WC gives B1 AlN a theoretical E$_{g}$^dir of 5.620 eV. In experiments on AlN (F-43m), the smallest direct gap is 5.93 eV (film, spectroscopic ellipsometry).
DD-r²SCANH gives F$_{5}$Fr$_{2}$NbO (space group I4mm, #107) (uniaxial [100] strain of -3%) a theoretical E$_{g}$^dir of 9.191 eV.
LDA+SOC gives RbLaS2 (space group P-3m1) a theoretical E$_{g}$^dir of 2.738 eV.
PBEsol predicts that CdS$_{2}$SeZn$_{2}$ (space group Imm2, #44) has a theoretical E$_{g}$^dir of 1.146 eV.
B1WC gives LiNaO$_{4}$SiSr (space group I$\bar{4}$, #82) (-3% (001) biaxial strain) a theoretical E$_{g}$^dir of 6.536 eV.
HSE06 predicts that LaYO4 (space group Cm) (on the lattice of LuYO4) has a theoretical E$_{g}$^dir of 5.758 eV.
HISS+SOC gives Ra2SrHf2O7 (space group I4/mmm) (on the lattice of Ba2SrHf2O7) a theoretical E$_{g}$^dir of 5.707 eV.
M05 gives Ba$_{2}$O$_{6}$TaY (space group C2/m, #12) a theoretical E$_{g}$^dir of 6.199 eV. As measured, Ba2O6TaY (Fm-3m) has a band gap of 4.6 eV (powder, diffuse reflectance).
B3LYP predicts that tetradymite (Bi2Te2S) (space group R-3m) has a theoretical E$_{g}$^dir of 1.154 eV. In the lab, Bi2Te2S (R-3m) shows a band gap of 0.22 eV (polycrystal, from the Seebeck coefficient against temperature).
PBEsol gives BiInPb$_{2}$S$_{5}$ (space group Cmc2$_{1}$, #36) a theoretical E$_{g}$^dir of 1.459 eV.
r²SCANh predicts that CuNbO3 (space group C2/m) (+1% biaxial strain in the (001) plane) has a theoretical E$_{g}$^dir of 1.992 eV, an E$_{strain}$ of 0.964 meV atom⁻¹ and a mean in-plane stress σ$_{∥}$ (positive = tensile) of 1.112 GPa. In experiments on unstrained CuNbO3 (C2/m), the smallest direct gap is 2.09 eV (powder, diffuse reflectance).
DD-r²SCANH predicts that Ag2PbCdCl6 (space group R3) has a theoretical E$_{g}$^dir of 5.387 eV.